1. tetragonal scandium indium nitride ScInN$_2$ (#115), -1.5% uniaxial strain parallel to [001]: DFT-HSE06 calculated band gap 2.35 eV
2. orthorhombic Cd$_6$S$_5$Se (#25): DFT-PBEsol volume 25.2 Å³ per atom
3. rhombohedral sodium potassium hydride NaKH$_2$ (#160): vdW-DF (remark: without LO-TO splitting) highest zone-center phonon 879 cm⁻¹
4. BaAl2S4 (I422): DFT-r2SCAN lowest optical phonon at the zone centre (negative if imaginary) 45.96 cm⁻¹, mean lattice thermal conductivity at 300 K 4.791 W/(m K), lattice thermal conductivity across the c axis at 300 K 2.117 W/(m K), lattice thermal conductivity along the c axis at 300 K 10.14 W/(m K), mean lattice thermal conductivity at 300 K with a single isotope of each element 4.830 W/(m K)
5. BaCuGe (P63/mmc): DFT-PBEsol elastic constant C33 78.52 GPa, elastic constant C44 21.86 GPa, Drude plasma energy (mean over directions) 4.398 eV, Drude plasma energy (in the basal plane) 5.153 eV, Drude plasma energy (along c) 2.219 eV, resistivity times mean free path, ρλ (mean over directions) 14.15 10⁻¹⁶ Ω m²
6. ZrRu2Si (Fm-3m): DFT-PBEsol volume 14.5 Å³ per atom
7. paramontroseite vanadium dioxide, (001) plane strained biaxially by -1%: DFT-HSE06 (remark: doubtful) calculated band gap 1.15 eV; vs experiment: unstrained VO2 (phase not stated): band gap 0.6 eV (insulating phase)
8. VCr3B2 (Fmm2), +1.6% uniaxial strain along [001]: DFT-PBEsol density of states within about 0.2 eV of the Fermi level 0.831 states/eV per atom, energy relative to the unstrained cell 3.271 meV/atom, uniaxial stress, positive in tension 6.945 GPa
9. KAg3ZrSe4 (P-43m), +0.8% uniaxial strain along [110]: DFT-PBEsol (remark: without LO-TO splitting) highest zone-center phonon 288 cm⁻¹
10. orthorhombic CrSBr (chromium sulfur bromide) (#59): HISS magnetic moment 1.00 μB per atom; vs experiment: saturation moment per atom 0.9167 μB (orthorhombic layered van der Waals, single crystal, in a saturating field, magnetization)
11. trigonal Zn$_2$OSe (#156), at a pressure of 1 GPa: N12 volume 16.6 Å³ per atom
12. tetragonal Na$_2$MgGeTe$_4$ (#82): DFT-r2SCAN (remark: doubtful: it relaxed to a cell whose proportions differ from the given one's by over 8%) electron effective mass 0.73 electron masses
13. monoclinic iron tantalum selenide FeTaSe$_3$ (#11): HSE06+D3(BJ) (remark: not the ground state) density of states within about 0.4 eV of the Fermi level 0.146 states/eV per atom, spin polarisation near the Fermi level -43.31 %, largest spin moment on one atom 3.155 μB
14. NbCu (P4/mmm): DFT-HSE06 (remark: doubtful: it includes the strain energy of another functional's geometry) formation energy 0.16 eV per atom
15. Ta2TiNb3 (R-3m), on the lattice of Ta2Nb3V: DFT-r2SCAN (remark: without LO-TO splitting) highest zone-center phonon 377 cm⁻¹
16. In4P2AsSb (P3m1): PET-OMat-S (machine-learned potential) formation energy -0.16 eV per atom
17. trigonal Zn$_2$SeTe (#156), at a pressure of 2 GPa: PET-MAD-S 1.6+D3(BJ) (machine-learned potential) (remark: without LO-TO splitting) highest zone-center phonon 249 cm⁻¹
18. tetragonal intermetallic MgHfZrPd (#99): r2SCAN+SOC density of states within about 0.2 eV of the Fermi level 0.518 states/eV per atom, mean Fermi velocity 4.776 10⁵ m/s
19. ScAlN2 (I41/amd), -3% biaxial strain in the (110) plane: DFT-PBEsol (remark: doubtful) static dielectric constant 75.0
20. monoclinic cesium rubidium palladium telluride CsRb$_3$Pd$_2$Te$_4$ (#5): DFT-r2SCAN calculated band gap 0.89 eV
21. trigonal Sc$_2$O$_2$Se (#164): vdW-DF3-opt2 elastic Debye temperature 542.6 K
22. 2-manganese tetraphosphide, (010) plane strained biaxially by -2%: DFT-HSE06 lattice constant a 4.969 Å, lattice constant b 5.800 Å, lattice constant c 5.698 Å, density 4.311 g/cm³, mean distance to the nearest neighbour 2.165 Å, shortest distance from P to its first shell of neighbours 2.142 Å; vs experiment: MnP4 (P-1): a = 5.861, b = 5.104, c = 5.836 Å (diffraction, on the paper's own axes); unstrained MnP4 (triclinic 2-layer (2L), P-1): density 4.065 g/cm³ (298 K, X-ray density)
23. orthorhombic Nb$_4$TeS (#74): HSE06+D3(BJ) density of states within about 0.4 eV of the Fermi level 0.463 states/eV per atom, energy of mixing from Nb2Te and Nb2S in the P4/nmm structure 33.14 meV/atom
24. tetragonal magnesium phosphide MgP (#139): PET-OMat-S+D3(BJ) (machine-learned potential) volume 23.7 Å³ per atom